Ga$_2$In$_4$Se$_5$S (space group P3m1, no. 156), under uniaxial strain of +2.4% in the [1$\bar{1}$00] direction, other dimensions fixed by HSE06+D3 (remark: doubtful: a control may not isolate what it is meant to, or may not be quite as described) → calculated band gap 1.13 eV
Ru$_8$Co (space group I4/mmm, no. 139), at the lattice parameters of CoNi$_8$ by HISS → calculated band gap 0.00 eV
SnCdPb$_2$S$_4$ (space group P4mm, no. 99), +1.5% (001) biaxial strain, out-of-plane dimension fixed by HSE06 → calculated band gap 0.51 eV
chalcopyrite magnesium silicon arsenide by HSE06 → calculated band gap 1.84 eV; vs expt.: band gap = 1.83 eV